Calculated properties

When Fe (Im-3m) is measured, the ordered moment is 2.2 μB (for Fe, neutron scattering) and the plasma energy is 4.09 eV (by Drude fit to optical constants). With GGA-PBEsol, we obtain for bcc Fe (No. 229) a DOS within ~0.2 eV of EF of 0.950 states/eV per atom, an average electron speed at the Fermi level of 4.122 10⁵ m/s, a DOS spin polarization near EF of 45.84 %, a largest single-site spin moment (m_max) of 2.130 μ_B, a Drude ħω_p (rms average over x, y and z) of 6.981 eV and a directionally averaged resistivity–mean free path product of 5.156 10⁻¹⁶ Ω m².
Calculations on Sr2TiOsS6 (I4/m) with PW91 yield a DOS within ~0.2 eV of EF of 0.643 states/eV per atom.
Calculations on SbAlNP (No. 160) with GGA-PBEsol yield a DOS within ~0.2 eV of EF of 0.230 states/eV per atom and an average electron speed at the Fermi level of 12.55 10⁵ m/s.
Calculations on PtCu2NiSi4 (Pm) with r²SCAN yield a DOS within ~0.2 eV of EF of 0.310 states/eV per atom.
With GGA-PBEsol, we obtain for CrScO3 (No. 99) (pressure: 6 GPa) (remark: doubtful) a DOS within ~0.2 eV of EF of 0.129 states/eV per atom and a DOS spin polarization near EF of 43.36 %.
Calculations on Al2CuIr (No. 123) with GGA-PBEsol yield a DOS within ~0.2 eV of EF of 0.267 states/eV per atom and an average electron speed at the Fermi level of 7.149 10⁵ m/s.
Experimentally, Al (Fm-3m) has a shear modulus of 25 GPa (fcc, 298 K), a Young's modulus of 69 GPa (wire) and a Poisson's ratio of 0.33 (fcc). With GGA-PBEsol, we obtain for face-centered cubic Al a DOS within ~0.2 eV of EF of 0.385 states/eV per atom, an average electron speed at the Fermi level of 14.93 10⁵ m/s, a G_VRH of 35.02 GPa, a polycrystalline Young's modulus (Hill) of 92.06 GPa, a structural energy difference ΔE relative to the hcp phase of -35.98 meV/atom and a Poisson's ratio νH in the Hill approximation of 0.315.
With vdW-DF-cx, we obtain for layered perovskite RuSr2O4 a DOS within ~0.2 eV of EF of 0.485 states/eV per atom.
Calculations on 9R Li (+2% [0001] uniaxial strain, lateral dimensions fixed) with DFT-LDA yield a DOS within ~0.2 eV of EF of 0.501 states/eV per atom and an average electron speed at the Fermi level of 7.647 10⁵ m/s.
Calculations on Ti2NbN3 (Immm) with SCAN yield a DOS within ~0.2 eV of EF of 0.422 states/eV per atom.
Calculations on Pd3PtGe2Si2 (Pm) with GGA-PBE yield a DOS within ~0.2 eV of EF of 0.301 states/eV per atom.
With rSCAN, we obtain for ordered CdSe0.75S0.25 (No. 221) (remark: doubtful) a DOS within ~0.2 eV of EF of 0.042 states/eV per atom.
Calculations on Al5Co2Ru3 (No. 10) with GGA-PBEsol yield a DOS within ~0.2 eV of EF of 0.659 states/eV per atom.
With GGA-PBEsol, we obtain for CuPt-ordered InGaSb2 (R3m) a DOS within ~0.2 eV of EF of 0.027 states/eV per atom.
Calculations on Cu3Zn2Ca (No. 65) (under uniaxial strain of +1.5% in the [100] direction) with GGA-PBE (remark: doubtful: the k-mesh, or the interpolation on it, may be too coarse) yield a DOS within ~0.2 eV of EF of 0.448 states/eV per atom.
With TPSS, we obtain for LuSmCl6 (No. 174) a DOS within ~0.2 eV of EF of 0.855 states/eV per atom, a DOS spin polarization near EF of 100 % and a largest single-site spin moment (m_max) of 4.944 μ_B.